Computed values

According to rVV10, β-Mg₂Si (remark: without LO-TO splitting) has a highest-frequency Γ mode without LO–TO splitting of 266 cm⁻¹. Measurements on Mg2Si (Fm-3m) find a highest zone-centre phonon of 267 cm⁻¹ (at 300 K).
At the DFT (LDA) level, Bi₂MnTe₄ [R3̄m, #166] (remark: without LO-TO splitting) shows a highest-frequency Γ mode without LO–TO splitting of 150 cm⁻¹.
According to DFT-PBE, GdAgGe [P6̄2m, #189] has a spin magnetic moment μS on the gadolinium atom of 6.98 Bohr magnetons.
According to r2SCANh, Eu₉MgB₂₀O₄₁S₂ [P6₃/m, #176] has a V/N of 10.1 A^3/atom.